Calculated properties

| Compound | Symmetry | Method | Average volume per atom [Å³ per atom] | experiment |
|---|---|---|---|---|
| trigonal ordered CuIn0.5Ga0.5O2 | P-3m1 | HSE06 hybrid DFT | 12.3 | - |
| Ga3Al3O8 | Cm | r2SCAN meta-GGA | 10.9 | - |
| hexagonal scandium monosulfide | P63/mmc | r2SCAN meta-GGA | 18.0 | ScS (Fm-3m): volume 17.23 Å³/atom (diffraction) |
| rhombohedral PtGe2S2 | R-3 | r²SCAN+rVV10 | 19.7 | - |
| hexagonal MoTiB4 | P6/mmm | r2SCAN meta-GGA | 8.6 | - |
| tetragonal ordered Ge0.5Si0.5C | P-4m2 | r2SCAN meta-GGA | 11.1 | - |
| CrSi2-type Al2W | P6222 | r2SCAN meta-GGA | 15.2 | - |
| hexagonal Ta3Te4 | P63/m | r²SCAN+rVV10 | 25.7 | - |
| monoclinic NiAg2TeO5 | C2/m | r²SCAN+U | 13.9 | - |
| trigonal Al2LiC2 | P-3m1 | GGA-PBEsol | 10.8 | - |
| Pt2B | R-3m | rev-vdW-DF2 | 13.2 | - |
| tetragonal Al3NiSr | I4mm | r2SCAN meta-GGA | 19.7 | - |
| tetragonal W4VGd3Na2O20 | I-4 | r2SCAN meta-GGA | 12.8 | - |
| BeAl2SiN4 | I-42m | HSE06 hybrid DFT | 9.4 | - |
| orthorhombic SbBrF2 | Pca21 | r2SCAN meta-GGA | 23.5 | - |
| tetragonal AuZnCuSiTe4 | I-4 | HSE06 hybrid DFT | 28.1 | - |
| tetragonal BeCdSe2 | I-42d | HSE06 hybrid DFT | 22.2 | - |
| HfTeS | C2/m | GGA-PBEsol | 25.9 | - |
| cubic Cs2Ge2O3Se2 | P-43m | HSE06 hybrid DFT | 33.2 | - |
| Nb2MoO8 | P21/c | r²SCAN+rVV10 | 12.0 | - |
| Al3B5 | R-3m | r2SCAN meta-GGA | 9.0 | - |
| orthorhombic OsPr3 | Pnma | r2SCAN meta-GGA | 30.4 | - |
| BaTaN2 | P4/nmm | r2SCAN meta-GGA | 17.2 | - |
| triclinic Cr2AlGa2La3O12 | P1 | r2SCAN meta-GGA | 11.2 | - |